{"compound": "Hf₂S₆Ti", "space_group": "#12", "system": "2D sheet, 2 layers", "method": "LDA", "ionization potential (IP) [eV]": 6.33}
{"compound": "CaO₄Pt₃", "space_group": "#223", "system": "neutral Ca-site vacancy (VCa), 32-atom cell, from the pure elements", "method": "GGA-PBEsol", "remark": "doubtful: it includes the strain energy of another functional's geometry", "formation energy E_f [eV]": 4.98}
{"compound": "Au", "system": "(111) face, 21.2 Å film", "method": "PBEsol+D3(BJ)", "calculated band gap [eV]": 0.00, "expt.": "bulk Au (Fm-3m): band gap 0 eV (a metal, no gap)"}
{"compound": "Br₃ClHf₂N₄Ti₂", "space_group": "#6", "method": "PBE+D3(BJ)", "calculated density [g/cc]": 5.648, "average nearest-neighbour interatomic distance [Å]": 2.228, "lattice parameter a [Å]": 8.033, "unit-cell parameter b [Å]": 3.446, "c-axis lattice parameter [Å]": 9.239, "interaxial angle β in the conventional cell [degrees]": 115.7}
{"compound": "Al₂As₅Ga₂In", "space_group": "#44", "method": "PET-OMAD-S (machine-learned potential)", "cell volume per atom [Å^3/atom]": 23.8}
{"compound": "PdAu3", "space_group": "I4/mmm", "system": "(100) surface, 8.1 Å film", "method": "GGA-PBEsol", "E_surf [J/m2]": 1.40}
{"compound": "GeMnPd", "space_group": "#189", "system": "(101̄0) face, 10.1 Å film", "method": "GGA-PBEsol", "average nearest-neighbour interatomic distance [Å]": 2.536, "slab thickness between the outermost nuclei [Å]": 8.359, "shortest interatomic contact [Å]": 2.428}
{"compound": "GeCrTe3", "space_group": "R-3", "system": "neutral Cr interstitial, 30-atom cell", "method": "rev-vdW-DF2", "remark": "doubtful: a reported test of magnetic order or of stability may not show what is said of it", "maximum host-atom displacement [Å]": 0.963}
{"compound": "wurtzite CdS", "system": "(112̄0) face, 4.2 Å film", "method": "revPBE", "ionization potential (IP) [eV]": 6.09, "expt.": "CdS (P63mc): ionisation energy 7.26 eV (photoemission)"}
{"compound": "BiSbSnTe₄", "system": "neutral Te-site vacancy (VTe) (next to 3 Sb and 3 Sn) in a sheet, 28-atom cell", "method": "GGA-PBE", "height difference Δz between the highest and lowest atoms [Å]": 11.14, "average outward relaxation of the first-neighbor shell around the defect [Å]": -0.109, "maximum host-atom displacement [Å]": 0.281}
{"compound": "AlCuNi", "space_group": "#107", "system": "(110) face, 8.2 Å film", "method": "LDA", "workfunction [eV]": 4.92}
{"compound": "PtS₄Sn", "space_group": "#12", "system": "2D sheet, 1 layer", "method": "r²SCAN", "calculated band gap [eV]": 1.45}